First-principles data

## rhombohedral BeCs4P2 (space group R-3m)
BEEF-vdW results
formation energy: -0.38 eV/atom

## tetragonal FeGa3 (space group P4_2/mnm)
r²SCAN results
cell volume per atom: 15.5 Å3/atom
measured: volume 16.07 Å³/atom (diffraction)

## trigonal N3YZr2 (space group P-3m1)
HSE06 results
mean density of states in a window of roughly ±0.2 eV centred on E_F: 0.230 states/eV per atom

## cubic AlNY3 (space group Pm-3m)
LDA results
cell volume per atom: 20.6 Å3/atom

## monoclinic In2SSe5Y2 (space group Cm), -1.5% uniaxial strain along [001]
LDA results
E(ε) − E(0): 1.104 meV per atom
uniaxial stress σ (positive in tension): -0.875 GPa

## trigonal BaBiO6Ta (space group P312)
HSE06 results
m_e*: 0.52 m0

## trigonal Cd3MgS3Se (space group P3m1)
PBEsol results
formation energy: -0.81 eV/atom

## hexagonal Ag5Pd (space group P-62m)
SG4 results
cell volume per atom: 16.3 Å3/atom

## tetragonal Cs4I2O (space group I4/mmm)
PBEsol results
remark: doubtful
harmonic average of the effective mass of holes over crystal directions: 0.994 m0

## trigonal PdTe2 (space group P-3m1), -0.75% uniaxial strain along [0001]
AM05 results
cell volume per atom: 24.2 Å3/atom
measured: unstrained PdTe2 (P-3m1): volume 23.90 Å³/atom (113 K, diffraction)

## rhombohedral Se3TlY (space group R3m)
HSE06+D3(BJ) results
calculated minimum direct band gap: 1.098 eV
harmonic average of the effective mass of holes over crystal directions: 0.488 m0

## tetragonal GeRu2Sn (space group P4/mmm)
HSE06 results
mean density of states in a window of roughly ±0.2 eV centred on E_F: 0.112 states/eV per atom

## NaAgHgGeSSe3 (space group P1), +1% biaxial strain in the (010) plane
LDA results
remark: doubtful: the gap is so narrow that the bands may be crossed or inverted
calculated minimum direct band gap: 0.264 eV

## rhombohedral Ba2BiNbO6 (space group R-3)
r²SCAN results
a: 6.095 Å
lattice constant c: 14.71 Å
ρ_calc: 7.079 g cm⁻³
nearest-neighbor distance averaged over all atoms: 2.178 Å
smallest first-neighbour distance of oxygen: 1.998 Å
largest O–ligand distance in the first coordination shell: 1.998 Å

## tetragonal BMg3N3 (space group P4/mmm), +1% uniaxial strain along [001]
PET-OMAD-S (machine-learned potential) results
E(ε) − E(0): 0.780 meV per atom
uniaxial stress σ (positive in tension): 2.382 GPa

## Sb2S3 (space group P21/c), -1.6% biaxial strain in the (010) plane
r²SCAN+D3(BJ) results
remark: without LO-TO splitting
highest-frequency Γ mode without LO–TO splitting: 352 1/cm

## orthorhombic BaCaCdTe3 (space group Cmcm)
r²SCAN results
total (electronic + ionic) dielectric constant: 13.8

## CaCl2-type O2Pt, -3% uniaxial strain along [001]
PBEsol results
remark: without LO-TO splitting
highest-frequency Γ mode without LO–TO splitting: 705 1/cm
measured: unstrained O2Pt (α, P-3m1): highest zone-centre phonon 560 cm⁻¹ (Eg, highest of Raman-active modes only, Raman scattering)

## monoclinic InO4Rh (space group P2_1/c)
PBEsol+DMFT results
max. long-lived d moment (PM state): 0.535 Bohr magnetons
highest instantaneous on-site magnetic moment of the d electrons: 1.557 Bohr magnetons
quasiparticle mass enhancement 1/Z: 1.376

## hexagonal B4HfY (space group P6/mmm)
HSE12 results
B_0: 215 GPa

## L10 AlMn, -1% uniaxial strain along [100]
HSE06 results
mean density of states in a window of roughly ±0.2 eV centred on E_F: 0.334 states/eV per atom
spin polarisation of the electronic states near the Fermi level: -43.43 %
largest atomic spin magnetic moment: 3.917 Bohr magnetons
measured: unstrained AlMn (τ, P4/mmm): ordered moment 1.94 μB (for Mn)

## orthorhombic Cd2S3Zn (space group Cmc2_1)
LDA results
cell volume per atom: 22.3 Å3/atom

## HgZn3Se4 (space group R3m)
CAM-B3LYP results
calculated electronic band gap: 3.55 eV

## hexagonal InS2Sc (space group P6_3/mmc), -4.5% biaxial strain in the (0001) plane, other dimensions held
PBEsol+D3(BJ)-ATM results
lowest ω_opt(Γ) (< 0 if imaginary): 45.88 1/cm